Computed values

Crystal, Symmetry, System, experiment, Theory, Remark, Net magnetic moment [μB/atom]
Zn6CuMn, P4/mmm, "+3% biaxial strain in the (001) plane, other dimensions held", -, r²SCAN, -, 0.46
OsCl4, Cmmm, +2% biaxial strain in the (001) plane, -, r2SCAN+D3(BJ), -, 0.00
C6H14Cl4CoP2, P2_1/c, -, -, SCAN+rVV10, -, 0.11
AgCr2S4, Fd-3m, spins up-up-down-down, -, GGA-PBEsol, -, 0.00
Ni3Co3PtMn, Amm2, -, -, BEEF-vdW, -, 1.30
Ru3Si, Fm-3m, -, -, TM, -, 0.46
Co6VGe, P4/mmm, -, -, LDA, -, 0.45
BaFePdP2, F222, -, -, r²SCAN, -, 0.00
C6H23N3NiO7Se, P-1, on the lattice of C6H23N3NiO7S, -, rVV10, -, 0.05
AgRuF6, R-3, -1.2% uniaxial strain along [0001], -, SCAN, "doubtful: the run may have ended in a false, metastable or unconverged electronic or spin state", 0.06
GaMnCo2, P4/mmm, started as P4/mmm (form 1), "GaMnCo2 (L2_1 full Heusler, Fm-3m): saturation moment per atom 0.975 μB (single crystal, 50 K, vibrating sample magnetometry)", r2SCAN-L, -, 1.11
VHf2Se4Te2, Cm, -, -, rev-vdW-DF2, -, 0.15
HfGd2N2S2, I4/mmm, -, -, PBEsol+SOC, -, 1.99
Nb2MoReTe8, P3m1, -, -, LDA, -, 0.00
GaNi6Co, P4/mmm, -, -, mBEEF, -, 0.68
GaCuDy2, P4/mmm, -2.25% uniaxial strain along [001], -, GGA-PBEsol, not the ground state, 2.34
ZnPt2Fe, Pmmm, spins up-up-down, -, HISS, -, 0.30
MnAg2I6, Fm-3m, -, -, r²SCAN, -, 0.35
CoLa2MgO6, R-3, -, -, r²SCAN, -, 0.10
Fe3Ta2Zr, P4/mmm, spins ferromagnetic, -, SCAN, -, 0.40
Fe2YSrO5, P4/mmm, -, -, WC, -, 0.80
NiPt2CoMn2, P4mm, -, -, r²SCAN, not the ground state, 1.92
FeCo2Ga, Fm-3m, -, saturation moment per atom 1.26 μB, GGA-PBEsol, -, 1.25
Fe5B2Si, I4/mcm, -, "net moment 1.13 μB/atom (at 5 K, from the magnetisation in 5 T, on a polycrystal)", GGA-PBEsol, -, 0.97
TiMnO4, P21/c, -, -, WC, -, 0.00
ScCo2Sn, Pm-3m, -, ScCo2Sn (Fm-3m): saturation moment per atom 0.255 μB (at 4.2 or 5 K), SOGGA, -, 0.30
VFeAs2, Pmc21, spins parallel, -, WC, -, 0.28
Ni3CrS6, R-3, on the lattice of CrMn3S6, -, HSE, -, 0.00
CrLaO4, I4_1/a, -, -, GGA-PBEsol, -, 0.17
CoPtCu6, P-6m2, on the lattice of CoPtNi6, -, HISS, -, 0.24
VHfO4, C2/m, +0.8% biaxial strain in the (001) plane, -, GGA-PBEsol, -, 0.17
CrPd6In, P4/mmm, "+1.5% uniaxial strain along [100], other dimensions held", -, GAM, -, 0.00